Simulation summary

RbCuWO4 (I-4) by DFT-HSE06 => calculated smallest direct gap 3.539 eV
BaSrAgSb (F-43m) by DFT-HSE06 => calculated smallest direct gap 0.916 eV, median energy of optical excitations 1.224 eV
C6H4S4 (P-1) by GW (G0W0 from r2SCAN) => calculated smallest direct gap 3.677 eV
C28H16N2 (C2/c), at 3 GPa by DD-RSH-CAM => calculated smallest direct gap 2.960 eV
CsPbInCl6 (P312) by DFT-HSE06 => calculated smallest direct gap 4.846 eV
LiNbO3-type ZnSnO3 (R3c), biaxially strained by -0.75% in the (11-20) plane by DFT-PBEsol => calculated smallest direct gap 1.235 eV; vs measured: unstrained ZnSnO3 (R3c): band gap 3.4 eV
wolframite InTaO4, +2.25% shear, axes [100] and [010] by HSE06@PBE => calculated smallest direct gap 5.627 eV
Li2SiS3 (Cmc21) by DD-r2SCANH => calculated smallest direct gap 5.243 eV
Sr4Ca2SnGeTe8 (C2/m) by N12-SX => calculated smallest direct gap 2.259 eV
Mg2Ta2O7 (C2/m) by optB88-vdW => calculated smallest direct gap 3.910 eV
Cs2Hg2Br2I3Cl (Pm), -0.8% [001] uniaxial strain by DFT-HSE06 (remark: doubtful: it relaxed to a cell whose proportions differ from the given one's by over 8%) => calculated smallest direct gap 3.437 eV, strain energy per atom 0.054 meV/atom, tension-positive uniaxial stress -0.028 GPa
Mg2SnSe4 (I-42m) by GLLB-SC => calculated smallest direct gap 3.336 eV
Au2ZnSiS4 (I-4) by DD-RSH-CAM => calculated smallest direct gap 1.889 eV
Ga3Al5PAs7 (Pm), -0.8% [001] uniaxial strain by DFT-PBEsol => calculated smallest direct gap 1.004 eV
CuInCl4 (C2/m) by PBEsol+D3(BJ) => calculated smallest direct gap 0.666 eV
Cs2CaZn2S4 (C2/m), +2% [010] uniaxial strain by DSH+SOC => calculated smallest direct gap 4.478 eV
Y3AlTe6 (R-3), constrained to the Sc3AlTe6 lattice by DFT-HSE06 => calculated smallest direct gap 1.577 eV
C8H8N2O2 (C2/c), at 4.5 GPa by HSE06+D3(BJ) => calculated smallest direct gap 3.496 eV
InSb by DFT-HSE06 => calculated smallest direct gap 0.310 eV; vs measured: band gap 0.17 eV (zinc blende, 300 K, FTIR transmittance)
Sn2SeTe, freestanding sheet, isotropic in-plane strain of -1% by GW (G0W0 from r2SCAN) => calculated smallest direct gap 1.537 eV
Rb4HfS4 (I-42m), at 2 GPa by DFT-HSE06 => calculated smallest direct gap 3.768 eV
Pb2CdZnO2S2 (P3m1) by rVV10 => calculated smallest direct gap 1.758 eV
GeS2 (I-42d), +3% strain along the [001] axis, no transverse cell relaxation by DFT-r2SCAN => calculated smallest direct gap 3.080 eV
InAlAs2 (P3m1), constrained to the GaAlAs2 lattice by GW (G0W0 from r2SCAN) => calculated smallest direct gap 1.636 eV